Computed values

AlB2-type HfB2 was studied in r2SCAN, where its ρ(300 K) equals 5.0 μΩ cm. In experiments on HfB2 (P6/mmm), the resistivity is 10 μΩ cm.

Ta2IrCu (I4/mmm) was studied in PBEsol, where its ρ(300 K) equals 23.0 μΩ cm.

CsCl-type OsSi was studied in PBEsol (remark: doubtful), where its ρ(300 K) equals 4.0 μΩ cm.

CuPt (P-6m2) was studied in r2SCAN, where its ρ(300 K) equals 4.3 μΩ cm.

alpha-Ta2C (P-3m1) (under uniaxial strain of +2% in the [0001] direction) was studied in PBEsol, where its ρ(300 K) equals 15.6 μΩ cm. Measurements on unstrained Ta2C (P-3m1) find a resistivity of 49 μΩ cm (293 K).

Within r2SCAN, TiTaN2 (P-6m2) is found to have a ρ(300 K) of 32.8 μΩ cm.

ordered Ta0.4Nb0.6 (R-3m) was studied in PBEsol, where its ρ(300 K) equals 19.3 μΩ cm.

Within PBEsol, Pd2In3 (P-3m1) is found to have a ρ(300 K) of 9.1 μΩ cm.

CoNiGe2 (P4/mmm) (at the lattice parameters of CoNiSi2) was studied in PBEsol, where its ρ(300 K) equals 21.7 μΩ cm.

Within PBEsol, Hf2ZrCN2 (P3m1) is found to have a ρ(300 K) of 13.4 μΩ cm.

Within PBEsol, NiAs-type SnCu (under 4 GPa pressure) is found to have a ρ(300 K) of 4.9 μΩ cm.

Within r2SCAN, Ir is found to have a ρ(300 K) of 4.7 μΩ cm. When it is measured, the resistivity is 4.9 μΩ cm (293 K).

Within PBEsol, WMoGeSi3 (P4mm) is found to have a ρ(300 K) of 14.2 μΩ cm.

TiMoN (I41md) (on the lattice of WMoN) was studied in PBEsol, where its ρ(300 K) equals 67.4 μΩ cm.

TaTiC2 (P4/nmm) ((2+2) SL) was studied in PBEsol, where its ρ(300 K) equals 16.1 μΩ cm.

Within PBEsol, AuCu3-type YIn3 (Pm-3m) (under 2 GPa pressure) is found to have a ρ(300 K) of 11.6 μΩ cm. When YIn3 (Pm-3m) at ambient pressure is measured, the resistivity is 8 μΩ cm (single crystal, 295 K, four-wire resistance).